Rb2FeCrF6 (I4/mmm) | r²SCAN+U | atomic volume 15.1 Å³ per atom
Sc₄Ir₃Ag (R3̄m) | r²SCAN | atomic volume 17.3 Å³ per atom
Cs₂CaI₃Br (Immm) | r²SCAN+rVV10 | atomic volume 46.6 Å³ per atom
Y6Mn2Ga (Immm) | r²SCAN | atomic volume 26.7 Å³ per atom
LaRuZn₂ (P2₁/m) | r²SCAN | atomic volume 19.2 Å³ per atom
Ba₅Cu₂ (C2/c) | r²SCAN | atomic volume 45.0 Å³ per atom
Ca₂Nb₂O₇ (P1̄) | r²SCAN | atomic volume 14.8 Å³ per atom [experiment: Ca2Nb2O7 (Pna21): volume = 12.72 Å³/atom (diffraction)]
K₂CuMnSe₄ (Fddd) | r²SCAN+rVV10 | atomic volume 26.1 Å³ per atom
MgV₂I₆ (C2/m) | r²SCAN+U+rVV10 | atomic volume 33.3 Å³ per atom
Rh₂Te (Pnma) | r²SCAN | atomic volume 16.9 Å³ per atom
BaAgInGe₂ (I4̄m2) | r²SCAN | atomic volume 24.6 Å³ per atom
KAgSeCl₆ (P312) | r²SCAN+rVV10 | atomic volume 28.2 Å³ per atom